LiSi2N3 (space group Cmc21) by DFT-HSE06 -> calculated band gap 6.51 eV; vs lab value: band gap = 6.4 eV (powder)
Bi8 Ca8 Cl48 Cu1 K7 (space group P1, #1) by HSEsol -> density 2.93 g/cm³, energy above competing phases 6 meV/atom
N2 Sr2 Zr1 (space group P-3m1, #164) by r2SCAN+rVV10 -> volume 19.5 Å³/atom
C2 Co1 Pr1 (space group Cc, #9) by DFT-r2SCAN -> formation energy -0.27 eV/atom
Ca1 Ir6 Si4 (space group P-6m2, #187) by DFT-r2SCAN -> volume 14.7 Å³/atom
Pb1 S3 (space group P2_1/m, #11) by r2SCAN+rVV10 -> calculated band gap 0.36 eV
Li1 N1 Sn1 (space group P6_3mc, #186) by DFT-HSE06 -> calculated band gap 1.38 eV
Ge1 Rb3 Te3(11-1) surface (space group C2/c, #15) by r2SCAN+rVV10 -> surface energy 0.29 J/m2
Ag2 Ni1 O2(001) surface (space group C2/m, #12) by DFT-r2SCAN (remark: on (001), next to Ag) -> energy of H2's fragments side by side in r2SCAN -0.43 eV
Cu2SeBr (space group I-42d), (102) surface by r2SCAN+rVV10 -> surface energy 0.41 J/m2
Ag2 Se3 Si1 (space group Cmc2_1, #36), substitutional P on the Se site by the study of a defect (r2SCAN+rVV10, against HSE06's band edges) -> defect's formation energy in mid-gap, under the growth that favours it 0.06 eV
Na4CdP2 (space group R-3m) by DFT-HSE06 -> calculated least direct gap 1.58 eV, calculated band gap with spin-orbit coupling 1.41 eV